First-principles data

mBJ run on Lu₂Ba₂O₅ (space group P4/mmm) finished: effective mass of electrons = 0.79 mₑ
r2SCAN+D3(BJ)-ATM run on C₅H₁₀N₁₀O₂ (space group P1̄), at p = 1 GPa (remark: doubtful) finished: effective mass of electrons = 5.41 mₑ
r2SCAN run on Nb2Co2SiGe (space group P-4m2), +2.4% uniaxial strain along [001] (remark: doubtful) finished: effective mass of electrons = 0.22 mₑ
r2SCAN+rVV10 run on In₂YRbBr₆ (space group R3), cell parameters taken from RbYIn₂Cl₆ finished: effective mass of electrons = 1.68 mₑ
r2SCAN+D3(BJ) run on C₂H₆Cl₂SO (space group P2₁) (remark: doubtful) finished: effective mass of electrons = 3.27 mₑ
PBEsol run on ordered Mg₀.₂Zn₀.₈S₀.₂Se₀.₈ (space group R3m), biaxially strained by -1.5% in the (101̄0) plane finished: effective mass of electrons = 0.12 mₑ
r2SCAN run on ordered Rb₁.₅KLi₀.₅Bi (space group R3̄m) finished: effective mass of electrons = 0.13 mₑ
AM05 run on W₂Ca₆N₆O (space group R3̄), at p = 3 GPa finished: effective mass of electrons = 1.37 mₑ
MGGAC run on CTe₂ (space group Pbcn) (remark: doubtful) finished: effective mass of electrons = 0.79 mₑ
r2SCAN run on SrMg3PbN4 (space group Cm), -1.5% uniaxial strain along [001] finished: effective mass of electrons = 0.16 mₑ
r2SCAN run on ZnAu₂SiS₃Se (space group Cm) finished: effective mass of electrons = 0.42 mₑ
PBEsol run on ordered NaSr₀.₅Ca₀.₅MgSiN₃ (space group C2) finished: effective mass of electrons = 0.36 mₑ
r2SCAN+rVV10 run on SrB₂F₈ (space group P3̄m1) finished: effective mass of electrons = 0.70 mₑ
r2SCAN run on Cd2Mn2SSe3 (space group P1) finished: effective mass of electrons = 0.20 mₑ
LDA run on Nb₂Sn₂O₇ (space group C2/m) finished: effective mass of electrons = 0.87 mₑ
r2SCAN run on Sr₃Ge₂O₇ (space group I4/mmm), +3% axial strain in the [110] direction finished: effective mass of electrons = 0.36 mₑ
HSE06+D3(BJ) run on C₄H₁₆Cl₆N₂Pt (space group Immm), -1.6% axial strain in the [100] direction (remark: doubtful) finished: effective mass of electrons = 1.43 mₑ
HSEsol run on CaP₄ (space group P2₁/c) finished: effective mass of electrons = 0.72 mₑ
PBEsol run on La3NbO7 (space group Cmcm) (remark: doubtful) finished: effective mass of electrons = 1.46 mₑ
LDA run on hexagonal ZnS, under +1.2% shear between [11̄00] and [112̄0] finished: effective mass of electrons = 0.17 mₑ [experiment: unstrained ZnS (P63mc): electron mass 0.28 m_e (experimental value quoted from Madelung's 1992 compilation)]
SCAN+rVV10 run on RuGdNaH₆ (space group F4̄3m) finished: effective mass of electrons = 0.68 mₑ
PBEsol run on CaF₂ (space group P4₂/mnm) finished: effective mass of electrons = 0.59 mₑ
PBEsol run on MgSr₂H₆ (space group P3̄m1), +2% axial strain in the [112̄0] direction (remark: doubtful) finished: effective mass of electrons = 0.40 mₑ
r2SCAN run on NbYS₄ (space group I4₁/a) finished: effective mass of electrons = 1.14 mₑ
rev-vdW-DF2 run on SbSc₃Se₆ (space group P2₁/m) finished: effective mass of electrons = 0.99 mₑ
HSE06 run on zinc-blende CdSe (space group F-43m), +2.25% uniaxial strain along [111], other dimensions held finished: effective mass of electrons = 0.11 mₑ [experiment: CdSe (F-43m): electron mass 0.119 m_e (film, doped, 10.5 nm, 4.2 K, cyclotron resonance)]
SOGGA run on ordered Mg₀.₁Hg₀.₁Zn₀.₈Se₀.₆Te₀.₄ (space group C2) finished: effective mass of electrons = 0.08 mₑ
GLLB-SC run on Rb₂TeCl₄Br₂ (space group I4/mmm), +0.8% axial strain in the [110] direction finished: effective mass of electrons = 0.68 mₑ
r2SCAN run on ScIn3S6 (space group R-3), -1% biaxial strain in the (10-10) plane finished: effective mass of electrons = 0.19 mₑ
r2SCAN run on Nb9AsO25 (space group P4/n), +1.5% uniaxial strain along [110] finished: effective mass of electrons = 1.09 mₑ
r2SCAN+D3(BJ) run on ordered ScTeCl₀.₅Br₀.₅ (space group Cm) (remark: doubtful) finished: effective mass of electrons = 1.45 mₑ
HSE06+D3(BJ) run on CH7P7Se4 (space group Pc) finished: effective mass of electrons = 1.71 mₑ